crystal, space group, case, observed, theory, calculated lowest direct bandgap [eV]
La2ScAlO6, "I4/m, tetragonal", (100)-plane biaxial strain: +1.5%, -, rSCAN, 3.814
Ba2SnTiO6, "P4/mmm, tetragonal", (001)-plane biaxial strain: -3%, -, hybrid DFT (HSE06), 3.540
zirconia, "Pca21, orthorhombic", -, "ZrO2 (monoclinic, P21/c): smallest direct gap 5.3 eV (electron energy loss spectroscopy)", DFT-PBEsol, 3.972
Li4PCl, "R-3m, rhombohedral", (0001)-plane biaxial strain: -4.5%, -, GW (G0W0 from PBE), 1.756
Cs3BrI2, P4/mmm, -, -, DFT-PBEsol, 3.851
alpha-cristobalite-like carbon dioxide, -, -, -, HSE06@PBE, 9.147
Pt3ZnO6, "Cmmm, orthorhombic", uniaxially strained by +0.5% along [100], -, HSE06@PBE, 1.352
Pb2F2ClBr, P4mm, +1.5% uniaxial strain along [100], -, hybrid DFT (HSE06), 4.061